{"compound": "orthorhombic FePt₃Ni₂", "space_group": "Cmmm, No. 65", "system": "neutral point defect Vac_Ni (site 2 of 3), 36-atom cell", "method": "HSE06", "remark": "doubtful: the cells may be in different spin or electronic states, so their differences needn't come from the stated change", "mean density of states in a window of roughly ±0.4 eV centred on EF [states/eV per atom]": 0.315, "DOS spin polarization near EF [%]": -30.38, "total magnetization of the cell [μB]": 41.04, "maximum spin magnetic moment on a single atom [μB]": 3.686}
{"compound": "trigonal LaIrSn", "space_group": "P31m, No. 157", "system": "point defect Zn_Sn, 1 in 9", "method": "HSE06", "mean density of states in a window of roughly ±0.4 eV centred on EF [states/eV per atom]": 0.481}
{"compound": "triclinic ZrCu₂Zn₁₀", "space_group": "P1̄, No. 2", "system": "point defect Au_Zn (10-fold site), 1 in 20", "method": "r²SCAN", "mean density of states in a window of roughly ±0.4 eV centred on EF [states/eV per atom]": 0.294}
{"compound": "IrRh2In3", "space_group": "Cmmm", "method": "HSE12s", "mean density of states in a window of roughly ±0.4 eV centred on EF [states/eV per atom]": 0.263}
{"compound": "hexagonal Hf₆PtIn₂", "space_group": "P6̄2m, No. 189", "system": "neutral point defect In_Hf (14-fold site), 27-atom cell", "method": "PBEsol", "mean density of states in a window of roughly ±0.4 eV centred on EF [states/eV per atom]": 0.839}
{"compound": "tetragonal Ni₅Cu₄", "space_group": "I4/mmm, No. 139", "system": "neutral point defect Vac_Cu, 27-atom cell", "method": "PBEsol", "mean density of states in a window of roughly ±0.4 eV centred on EF [states/eV per atom]": 1.421, "DOS spin polarization near EF [%]": -29.72, "total magnetization of the cell [μB]": 4.59, "maximum spin magnetic moment on a single atom [μB]": 0.395}
{"compound": "Fe3Ir13", "space_group": "Amm2", "method": "LDA", "mean density of states in a window of roughly ±0.4 eV centred on EF [states/eV per atom]": 1.090, "DOS spin polarization near EF [%]": 1.35, "maximum spin magnetic moment on a single atom [μB]": 2.306}
{"compound": "Cu2Sb-type MnAlGe", "space_group": "P4/nmm", "method": "PBEsol", "mean density of states in a window of roughly ±0.4 eV centred on EF [states/eV per atom]": 0.566, "DOS spin polarization near EF [%]": -40.08, "maximum spin magnetic moment on a single atom [μB]": 1.764, "observed": "ordered moment = 1.4 μB (powder, for Mn, neutron diffraction)"}
{"compound": "monoclinic TaWS₃Se", "space_group": "Pm, No. 6", "method": "HSE06+D3(BJ)", "mean density of states in a window of roughly ±0.4 eV centred on EF [states/eV per atom]": 0.306}
{"compound": "trigonal Ca₂Pd₆Ge₃", "space_group": "P31m, No. 157", "system": "neutral point defect Ge_Pd (10-fold site), 33-atom cell", "method": "r²SCAN", "mean density of states in a window of roughly ±0.4 eV centred on EF [states/eV per atom]": 0.459}
{"compound": "trigonal Zr₃Mn₈Ga", "space_group": "P3m1, No. 156", "system": "neutral point defect Vac_Mn (next to 6 Mn), 36-atom cell", "method": "HISS", "mean density of states in a window of roughly ±0.4 eV centred on EF [states/eV per atom]": 0.339, "DOS spin polarization near EF [%]": -3.88, "maximum spin magnetic moment on a single atom [μB]": 3.772}
{"compound": "tetragonal LaCu₂O₄", "space_group": "I4₁/a, No. 88", "system": "neutral point defect Vac_La, 28-atom cell", "method": "r2SCAN+D4", "mean density of states in a window of roughly ±0.4 eV centred on EF [states/eV per atom]": 0.247, "DOS spin polarization near EF [%]": 30.95, "total magnetization of the cell [μB]": 0.999, "maximum spin magnetic moment on a single atom [μB]": 0.154}